Sn₂GePb₅ (Cmm2, No. 35), +2% (001) biaxial strain; MS-PBEl; average DOS within approximately ±0.2 eV of the Fermi level 0.227 states/eV per atom
Ti₃ScN₄ (Cmmm, No. 65); OFR2; average DOS within approximately ±0.2 eV of the Fermi level 0.387 states/eV per atom
Ti2Nb3N5 (P-6m2); HSEsol; net magnetic moment μ 0.2 μB per atom
TaLiN₂ (I4̄2d, No. 122); evGW0@r2SCAN; calculated E_gap 3.0 eV
Sc3SbSe2Te4 (R3m); rVV10 (remark: without LO-TO splitting); highest optical phonon frequency at Γ 242 cm^-1
ordered Cd₀.₂₅Hg₀.₇₅S₀.₂₅Te₀.₇₅ (Amm2, No. 38); PBEsol+D3(BJ) (remark: doubtful: it includes the strain energy of another functional's geometry); formation energy per atom -0.1 eV/atom
GaRhV₆ (Pm3̄, No. 200); PET-OMat-S (machine-learned potential) (remark: without LO-TO splitting); highest optical phonon frequency at Γ 313 cm^-1
ordered Cs₀.₈Li₀.₂I (R3̄m, No. 166); HSE06; calculated E_gap 4.5 eV
potassium azide (R3̄m, No. 166); PBEsol+D3(BJ); average volume per atom 19 A^3/atom [expt.: KN3 (I4/mcm): volume 16.62 Å³/atom (diffraction)]
SnHfS₄ (C2/c, No. 15); rev-vdW-DF2; calculated smallest valence-to-conduction band gap at the same k-point 0.465 eV
Sc2HfIr2 (P-3m1), +2.25% uniaxial strain along [11-20]; PBEsol (remark: without LO-TO splitting); highest optical phonon frequency at Γ 257 cm^-1
Pd₂TaTiSi₂ (Amm2, No. 38), at the lattice parameters of TiTaNi₂Si₂; r2SCAN+rVV10; average DOS within approximately ±0.2 eV of the Fermi level 0.547 states/eV per atom
barium metatantalate (P3̄1m, No. 162); BLYP; B_0 94 GPa
ordered In₀.₄Ga₀.₆P₀.₆As₀.₄ (R3m, No. 160), under biaxial strain of +1.5% in the (112̄0) plane, other dimensions fixed; r2SCAN+SOC; calculated smallest valence-to-conduction band gap at the same k-point 0.272 eV
ordered LiIn₀.₅Ga₀.₅Se₂ (I4̄, No. 82); PBEsol (remark: without LO-TO splitting); highest optical phonon frequency at Γ 357 cm^-1
SrLi2SiTe4 (I-42m), +2.4% biaxial strain in the (001) plane; PBEsol+D3(BJ); energy difference ΔE with respect to the unstrained lattice 6.555 meV atom⁻¹; mean in-plane stress (negative in compression) 1.560 GPa
Zr₂CuN (R3m, No. 160); vdW-DF2; average DOS within approximately ±0.2 eV of the Fermi level 0.534 states/eV per atom; average electron speed at the Fermi level 2.680 10⁵ m/s
Hg5Se2Te3 (I-4m2); PBEsol; Voigt–Reuss–Hill shear modulus 13.59 GPa; Young's modulus E in the Hill approximation 37.06 GPa; single-crystal elastic constant C11 69.96 GPa; single-crystal elastic constant C12 27.42 GPa; single-crystal elastic constant C13 39.84 GPa; single-crystal elastic constant C33 53.40 GPa
InGa3P3As (R3m); evGW@r2SCAN; calculated smallest valence-to-conduction band gap at the same k-point 1.388 eV
ordered BiSeI₀.₇₅Cl₀.₂₅ (Cm, No. 8); rVV10; calculated E_gap 1.1 eV
KB₂NbO₆ (R3̄, No. 148); evGW0@r2SCAN; calculated E_gap 5.2 eV
ordered Cd₀.₇₅Zn₀.₂₅Se₀.₇₅Te₀.₂₅ (Pm, No. 6), -0.8% (010) biaxial strain; PET-MAD-S 1.6 (machine-learned potential) (remark: without LO-TO splitting); highest optical phonon frequency at Γ 210 cm^-1
TiP (Fm-3m); PET-OMat-S (machine-learned potential); average volume per atom 15 A^3/atom
Zn6ZrO8 (Fm-3m); r²SCAN; minimum optical phonon frequency ω_min at the Γ point (imaginary modes negative) 43.65 cm^-1; mean electronic dielectric constant ε_∞ 4.578; long-wavelength index of refraction (isotropic average) 2.140; signed birefringence (n_ε − n_ω) 0.000